compound; symmetry; functional; result; experimental value
Ti4Ni2As3; Amm2; r²SCAN; "Ti 3d partial density of states at the Fermi level per eV per Ti atom 0.92; Ni 3d partial density of states at the Fermi level per eV per Ni atom 0.47; As 4s partial density of states at the Fermi level per eV per As atom 0.007; As 4p partial density of states at the Fermi level per eV per As atom 0.061"; -
Ni2ScSi2; I4/mmm; r²SCAN; "stiffness coefficient c11 236 GPa; stiffness coefficient c12 80.4 GPa; stiffness coefficient c13 131 GPa; stiffness coefficient c33 256 GPa; stiffness coefficient c44 82.4 GPa; stiffness coefficient c66 54.9 GPa"; -
C16H36I8N4O4Pb3; P-1; HSE06; calculated band gap 3.9 eV; -
IrNi2La8; C2/m; r²SCAN; "intraband plasma frequency 2.19 eV; vF,rms 2.59 ×10⁵ m/s; figure of merit ρ0λ 28.3 ×10⁻¹⁶ Ω m²; plasma frequency along the direction where it is lowest 1.91 eV; ħω_p (max) 2.33 eV; ρλ product along the best axis 25.3 ×10⁻¹⁶ Ω m²"; -
ThRhP; P63/mmc; r²SCAN; ΔEf -1.4 eV per atom; -
HfPd4Zn2Ga; P4/mmm; r²SCAN; "Bader volume averaged over Hf sites 12.6 Å3; Bader volume averaged over Pd sites 17.9 Å3; Bader volume averaged over Zn sites 12.1 Å3; Bader volume averaged over Ga sites 12.5 Å3"; -
GaBa4O; P2_1/m; r²SCAN; "Ba 5d partial density of states at the Fermi level per eV per Ba atom 0.44; Ga 4s partial density of states at the Fermi level per eV per Ga atom 0.019; Ga 4p partial density of states at the Fermi level per eV per Ga atom 1.05; O 2p partial density of states at the Fermi level per eV per O atom 0.028"; -
zircon-type LuVO4; I41/amd; r²SCAN; "modulus of rigidity (G) 58.1 GPa; Young modulus 154 GPa; Poisson coefficient 0.33; ρ_calc 6.29 g/cm^3; bulk modulus (K) 149 GPa; universal anisotropy index A^U 1.8"; density 6.23 g/cm³ (zircon type), bulk modulus 147 GPa (powder, high-pressure X-ray diffraction in methanol-ethanol)